Computed values

Within DFT (r2SCAN), chalcopyrite BCuSe2 (uniaxially strained by -1.5% along [001]) is found to have a cell parameter a of 5.317 Å, a c-axis lattice parameter of 9.525 Å, a ρ of 5.730 g/cm³, a mean nearest-neighbor separation of 2.160 Å, a shortest Cu nearest-neighbour distance of 2.384 Å and a d_max from Cu to its first coordination shell of 2.384 Å.

MgSn3Sr (space group #119) was studied in DFT (r2SCAN), where its ρ equals 5.214 g/cm³, its mean nearest-neighbor separation equals 3.149 Å, its cell parameter a equals 4.624 Å, its c-axis lattice parameter equals 13.95 Å and its d_avg (Sn site to first-shell neighbours) equals 3.035 Å.

Within DFT (PBEsol), AlIn5P4Sb2 (space group #156) (uniaxially strained by -0.75% along [1-100]) is found to have an atomic volume of 27.3 Å³/atom.

C2HfNbTa (space group #44) ((001) in-plane biaxial strain of -1%) was studied in MACE-MPA-0 (machine-learned potential) (remark: without LO-TO splitting), where its highest-frequency Γ mode without LO–TO splitting equals 647 cm^-1.

Mg3SnTe4 (space group P4/mmm) was studied in hybrid DFT (HSE06), where its softest optical mode frequency at q = 0 (negative if unstable) equals 39.25 cm^-1.

MgZn (space group #63) was studied in DFT (PBEsol), where its calculated band gap equals 0.00 eV. Measurements on MgZn (oP4 (AuCd type), Pmma) find a band gap of 0 eV (a metal, no gap).

AgF6GaSn (space group #149) ((11-20) in-plane biaxial strain of -1%) was studied in HSE03, where its calculated band gap equals 3.93 eV.

Within DFT (LDA), GaAl3N2As2 (space group P3m1) is found to have a DOS near EF (about ±0.2 eV) of 0.084 states/eV per atom.

Cu3SrZn2 (space group #191) was studied in r²SCAN+rVV10, where its DOS near EF (about ±0.2 eV) equals 0.319 states/eV per atom.

Within PET-MAD-S 1.6 (machine-learned potential), InMg2N (space group #194) (remark: without LO-TO splitting) is found to have a highest-frequency Γ mode without LO–TO splitting of 493 cm^-1.

Within rigid-ion Morse (force field), GeZrSnO6 (space group Cm) is found to have an elastic-constant Debye temperature TD of 493.1 K.

Within DFT (PBEsol), AgAlCu2 (space group #123) is found to have a DOS near EF (about ±0.2 eV) of 0.281 states/eV per atom, an average vF of 10.67 10⁵ m/s, a Hill-averaged shear modulus GH of 40.16 GPa, a Hill-averaged Young's modulus of 109.8 GPa, an elastic stiffness coefficient c11 of 182.8 GPa and an elastic stiffness coefficient c12 of 92.38 GPa.

Within hybrid DFT (HSE06), Al2Sc3Zn (space group #123) ((110) plane strained biaxially by +3%, remaining dimensions unchanged) is found to have a DOS near EF (about ±0.2 eV) of 0.422 states/eV per atom, a strain energy of 20.66 meV per atom and an average in-plane normal stress (+ tensile, − compressive) of 5.386 GPa.

AgRu2Y3 (space group #123) was studied in r²SCAN+SOC, where its calculated band gap equals 0.00 eV.

Within DFT (PBEsol), CaMgTl2BrCl5 (space group P1) (at 3 GPa) is found to have an atomic volume of 24.6 Å³/atom.

Within DFT (PBEsol), Ag3NaSe4Zr (space group #215) is found to have a bulk modulus B0 of 36 GPa.

BGe2LaRu2 (space group #123) was studied in DFT (PBEsol) (remark: doubtful: the average over energy may be far from the value at the Fermi level itself, and can even change the other way), where its DOS near EF (about ±0.2 eV) equals 0.486 states/eV per atom.

SrCu4Sb2 (space group R-3m) was studied in rev-vdW-DF2, where its heat of formation equals -0.25 eV/atom.

Within hybrid DFT (HSE06), O9Sr3W2 (space group #166) is found to have a calculated lowest direct bandgap of 4.089 eV.

In2O7Ti2 (space group #12) ((001) in-plane biaxial strain of -3%) was studied in CAM-B3LYP+SOC, where its softest optical mode frequency at q = 0 (negative if unstable) equals 99.07 cm^-1.

Within DFT (PBEsol), Ba2BrCl3H2 (space group #6) is found to have a heat of formation of -1.93 eV/atom.

Ti3NbCN3 (space group P4mm) was studied in hybrid DFT (HSE06) (remark: without LO-TO splitting), where its highest-frequency Γ mode without LO–TO splitting equals 684 cm^-1.

Within PET-OMat-S (machine-learned potential), Y2Pt2Ag (space group Immm) is found to have a heat of formation of -0.96 eV/atom.

Within TM, MoV4 (space group #166) (P = 4 GPa) (remark: doubtful: the cell isn't fully relaxed) is found to have an atomic volume of 13.5 Å³/atom.

Al3MnNi2 (space group #123) was studied in SOGGA (remark: without LO-TO splitting), where its highest-frequency Γ mode without LO–TO splitting equals 365 cm^-1.

Within DFT (PBEsol), Na5PS (space group #123) is found to have a softest optical mode frequency at q = 0 (negative if unstable) of 85.18 cm^-1.

Within hybrid DFT (HSE06), Ag2S2Sr (space group #164) is found to have a calculated band gap of 1.84 eV.

Within PET-MAD-S 1.6 (machine-learned potential), NaS (space group #160) is found to have an atomic volume of 22.4 Å³/atom. Experimentally, NaS (R-3m) has a volume of 26.23 Å³/atom (diffraction).

GaTiZr4 (space group #123) was studied in PET-OMat-S (machine-learned potential) (remark: without LO-TO splitting), where its highest-frequency Γ mode without LO–TO splitting equals 211 cm^-1.

Within DFT (PBEsol), AsTi2 (space group #129) (same cell size and shape as Sc2As) is found to have a softest optical mode frequency at q = 0 (negative if unstable) of -59.11 cm^-1.

Within DFT (PBEsol), AgAlIn4Te8 (space group #111) (remark: without LO-TO splitting) is found to have a highest-frequency Γ mode without LO–TO splitting of 307 cm^-1.

CHfNZr (space group #109) was studied in PET-MAD-S 1.6 (machine-learned potential), where its heat of formation equals -1.59 eV/atom.